Computed values

## fcc elemental lithium
DFT-PBEsol results
electron-phonon resistivity at 300 K: 9.8 micro-ohm cm
experimental value: Li (bcc, Im-3m): resistivity = 9.26 μΩ cm

## Cd2 S1 Se1 (space group No. 115)
WC results
hole effective mass (harmonic mean over directions): 0.178 m₀

## NaNCO (space group R3m), at 2.5 GPa
SCAN results
remark: doubtful: the cell isn't fully relaxed
volume: 12.6 A^3/atom
experimental value: NaNCO (R3m) at ambient pressure: volume = 13.93 Å³/atom (diffraction)

## GaSbBP3 (space group P3m1)
PET-OMat-S (machine-learned potential) results
ΔH$_{f}$: 0.09 eV/atom